DFT results

orthorhombic lanthanum lutetium oxide by HSE06+BSE (remark: doubtful) → Eb (lowest direct exciton) 0.677 eV, lowest bright exciton energy 5.718 eV, refractive index n at 589 nm with electron-hole interaction 2.022
orthorhombic ordered W₀.₅Mo₀.₅ [Cmm2, no. 35], +3% biaxial strain in the (001) plane by EAM (force field) → atomic volume 16.4 Å³/atom
α-Sr₂VO₄ by DFT-LDA → DOS near EF (about ±0.2 eV) 0.326 states/eV per atom, spin polarization ratio near the Fermi energy 81.05 %, maximum local spin moment 0.697 μB
YRh2P2 [P4/nmm] by SevenNet-l3i5 (machine-learned potential) → modulus of rigidity (Hill average) 34.26 GPa, VRH-averaged elastic modulus E 95.89 GPa, elastic tensor component C11 203.4 GPa, elastic tensor component C12 133.8 GPa, elastic tensor component C13 132.2 GPa, elastic tensor component C33 227.6 GPa
rhombohedral SrGe₂P₂ [R3̄m, no. 166] by DFT-LDA → DOS near EF (about ±0.2 eV) 0.061 states/eV per atom
cubic magnesium telluride [F4̄3m, no. 216], at 3 GPa by WC (remark: doubtful) → electron effective mass m* 0.17 m0
orthorhombic Cd₂Y₄Au₄ZnAgIn₆ [Imm2, no. 44] by HISS → DOS near EF (about ±0.4 eV) 0.241 states/eV per atom
C2H7N3S2 [P-1] by r²SCAN+D3(BJ) (remark: doubtful) → orientationally averaged effective hole mass (harmonic average) 3.838 m0
tetragonal As₃S₃O₂ [I4/mmm, no. 139] by SevenNet-0+D3(BJ) (machine-learned potential) (remark: without LO-TO splitting) → maximum zone-center phonon frequency (no LO-TO splitting) 500 1/cm
monoclinic TlCu₃Se₂ [C2/m, no. 12] by r²SCAN50 → calculated bandgap energy 3.34 eV
WCr2PtC [P4/mmm], -0.5% biaxial strain in the (001) plane by GGA-PBEsol → magnetic moment 0.00 μB per atom
hexagonal Hf₄InC₂Sb [P6̄m2, no. 187], at 5 GPa by r²SCAN → atomic volume 16.9 Å³/atom
tetragonal La₃ScPt₄ [P4/mmm, no. 123], on the lattice of Ca3ScPt4 by GGA-PBEsol (remark: doubtful) → DOS near EF (about ±0.2 eV) 0.701 states/eV per atom
AgPd2Sn4 [R-3m] by MS1 (remark: doubtful: it includes the strain energy of another functional's geometry) → ΔEf -0.40 eV/atom
D022 VPt₃, +1.5% biaxial strain in the (100) plane by OFR2 → magnetic moment 0.23 μB per atom [expt.: unstrained VPt3 (I4/mmm): saturation moment per atom 0.025 μB (4.2 K, high-field magnetization to 150 kOe)]
tetragonal GdAgOTe [P4/nmm, no. 129] by r²SCAN → elastic tensor component C44 29.97 GPa, maximum local spin moment 6.926 μB, Poisson's ratio (Voigt–Reuss–Hill average) 0.289, longitudinal wave velocity of the polycrystalline aggregate 3.899 km s⁻¹, transverse wave speed cT in a polycrystalline solid 2.126 km s⁻¹, elastic Debye temperature θD 256.6 K
Mg3Zn3S4Se2 [P3m1] by GGA-PBEsol → ΔEf -1.03 eV/atom
orthorhombic ordered Cd₀.₆Hg₀.₄Se [Imm2, no. 44] by DFT-LDA → atomic volume 27.8 Å³/atom
tetragonal TiNi₅Cu₂ [I4/mmm, no. 139], -1.6% biaxial strain in the (001) plane by GGA-PBEsol → atomic volume 10.9 Å³/atom
orthorhombic ScSbTe₃ [Cmc2₁, no. 36] by evGW0@r²SCAN → calculated Eg^dir 1.744 eV
C10H6O6 [C2/c], at 6 GPa by HSE06+D3(BJ) → min. optical phonon freq. at Γ (imag. as negative) 83.96 1/cm
tetragonal Sr₂IrPtSi₂ [P4̄m2, no. 115], +1.8% shear strain between [100] and [001] by mBEEF → DOS near EF (about ±0.2 eV) 0.276 states/eV per atom, E_strain 0.450 meV/atom, shear stress τ 0.328 GPa
orthorhombic AuC₂N₃ [Cmcm, no. 63] by HSE06+BSE → refractive index n at 589 nm with electron-hole interaction 2.551
tetragonal Ti₄VAl₃ [I4/mmm, no. 139] by HSE → calculated bandgap energy 0.00 eV
tetragonal SnGeSi₄N₈ [I4̄, no. 82] by HSE → elastic tensor component C33 309.0 GPa, elastic tensor component C44 175.1 GPa, Poisson's ratio (Voigt–Reuss–Hill average) 0.278, theoretical Vickers hardness (Hv, empirical model) 18.90 GPa, longitudinal wave velocity of the polycrystalline aggregate 9.350 km s⁻¹, transverse wave speed cT in a polycrystalline solid 5.181 km s⁻¹
trigonal Hf₃PtS₇Se [P3m1, no. 156] by rev-vdW-DF2 → ΔEf -1.37 eV/atom
cubic tetrachlorosilane [I4̄3m, no. 217] by TASK → strong-absorption onset (α = 10 μm⁻¹) 8.839 eV, spectral reflectance at 589 nm 3.630 %, index of refraction at 589 nm 1.471, extinction coefficient at 589 nm 0.000, index of refraction at 193 nm 1.608, extinction coefficient at 193 nm 0.000
orthorhombic PbGe₂Si₅ [Pmm2, no. 25], at 4 GPa by TASK (remark: doubtful: so small a gap may close between the k-points) → median of the optical transition energies 4.338 eV
tetragonal MgPd₅Ag₂ [I4/mmm, no. 139] by PET-MAD-S 1.6 (machine-learned potential) → modulus of rigidity (Hill average) 36.84 GPa, VRH-averaged elastic modulus E 100.4 GPa, elastic tensor component C11 149.8 GPa, elastic tensor component C12 94.48 GPa, elastic tensor component C13 117.6 GPa, elastic tensor component C33 145.0 GPa
tetragonal Rb₃SiH₇ [P4/mbm, no. 127], on the lattice of K3SiH7 by GGA-PBEsol → orientationally averaged effective hole mass (harmonic average) 0.717 m0
trigonal VTi₂Si₃C₆ [P3m1, no. 156] by OFR2 → atomic volume 11.5 Å³/atom
cubic perovskite LaNiO₃ by GGA-PBEsol → atomic volume 10.8 Å³/atom [expt.: LaNiO3 (R-3c): volume 11.25 Å³/atom (diffraction)]